First-principles data

Formula  Space group  System  Method  Remark  Result  measured
NbRu₃O₈  #65  -2% biaxial strain parallel to (100)  PBE  -  mean density of states in a window of roughly ±0.4 eV centred on EF 0.537 states/eV per atom; avg. in-plane stress (+ = tension) -12.54 GPa  -
SrCaTi₂O₆  #65  +2% biaxial strain parallel to (001)  r²SCAN  -  avg. in-plane stress (+ = tension) 6.191 GPa  -
Pb₅C₃Ge₂  #160  pressurized to 2 GPa  PBE  -  lattice parameter a 3.706 angstrom; c lattice constant 57.95 angstrom; mass per unit volume 8.798 g/cm³; average nearest-neighbor distance 2.476 angstrom; shortest Pb–X distance (X in the first shell) 2.284 angstrom; d_max from Pb to its first coordination shell 3.027 angstrom  -
Ag₅LiF₆  #164  -2% biaxial strain parallel to (0001)  PBE  -  mean density of states in a window of roughly ±0.4 eV centred on EF 0.071 states/eV per atom; E_strain 2.538 meV/atom; avg. in-plane stress (+ = tension) -1.197 GPa  -
In₂GaAlN₄  #6  +2% uniaxial strain parallel to [010]  HSE06@PBE  -  calculated Eg (direct) 1.670 eV  -
FePtNi₆  #25  +1% biaxial strain parallel to (001)  LDA  -  mean density of states in a window of roughly ±0.2 eV centred on EF 1.289 states/eV per atom; spin polarization near the Fermi level -68.57 %; maximum atom-resolved spin moment 2.873 Bohr magnetons  -
HfGeO4  P-4m2  -  PW91  -  calculated Eg (direct) 0.745 eV  -
Ti₄C₃  #160  -  PBE  -  formation energy per atom -0.81 eV/atom  -
AlGa2As3  P3m1  -  LDA  -  bulk elastic modulus 74 GPa  -
NiClI  -  isolated sheet  PBE+U  -  total magnetic moment per atom 0.67 μB/atom  -
ZnTiCO  R3m  +1% biaxial strain in the (10-10) plane  PBE  -  lowest ω_opt(Γ) (< 0 if imaginary) 134.0 cm⁻¹  -
SnGeSSe  Pm  +1% biaxial strain in the (001) plane  rev-vdW-DF2  -  average volume per atom 24.5 Å³/atom  -
rutile MoO2  P42/mnm  -2% uniaxial strain along [110]  PBE  -  lattice parameter a 4.618 angstrom; c lattice constant 3.223 angstrom; mass per unit volume 6.181 g/cm³; average nearest-neighbor distance 1.997 angstrom; shortest Mo–X distance (X in the first shell) 1.980 angstrom; d_max from Mo to its first coordination shell 2.059 angstrom  unstrained MoO2 (P42/mnm): a = 4.847, c = 2.814 Å (diffraction); unstrained MoO2 (monoclinic, P21/c): density 6.34 g/cm³
B₂Te₅  #87  -  PBEsol  -  Debye temperature from elastic constants 225.1 K  -
LiLaW₂O₈  #82  -2% biaxial strain parallel to (001)  PBEsol  -  average volume per atom 12.8 Å³/atom  -
TiCo₆Sn₃Si₃  #156  -  AM05  -  mean density of states in a window of roughly ±0.4 eV centred on EF 0.929 states/eV per atom; spin polarization near the Fermi level -0.04 %; maximum atom-resolved spin moment 0.186 Bohr magnetons  -
IrCo₃  #187  +2% biaxial strain parallel to (0001)  PBEsol  -  total magnetic moment per atom 1.26 μB/atom  -
C  Fd-3m  -  revPBE  -  average volume per atom 5.7 Å³/atom  volume 5.67 Å³/atom (313 K, diffraction)
CuInP₂Se₆  #163  -0.75% biaxial strain parallel to (0001)  PBE+D3(BJ)  -  lattice strain Δd/d0 of the (0001) planes 0.574 %  -
SnGeSi₂O₈  #47  -  PBEsol  -  directionally averaged hole effective mass (harmonic mean) 1.336 m_e  -
Eu₂SrP₂O₈  #166  -  PBEsol  -  maximum atom-resolved spin moment 6.677 Bohr magnetons  -
WTiO4  Cmmm  +1% uniaxial strain along [010]  PET-MAD-S 1.6 (machine-learned potential)  -  E_strain 1.437 meV/atom; uniaxial stress σ (positive in tension) 4.240 GPa  -
Nb₂ZrC  #194  -  PBE  -  mass per unit volume 7.322 g/cm³; average nearest-neighbor distance 2.426 angstrom; lattice parameter a 3.133 angstrom; c lattice constant 15.42 angstrom; average nearest-neighbor distance at the 12-coordinate Zr site 3.159 angstrom  -
TlNbS₃  #62  -  MACE-MPA-0 (machine-learned potential)  doubtful: it relaxed to a cell whose proportions differ from the given one's by over 8%  average volume per atom 24.0 Å³/atom  -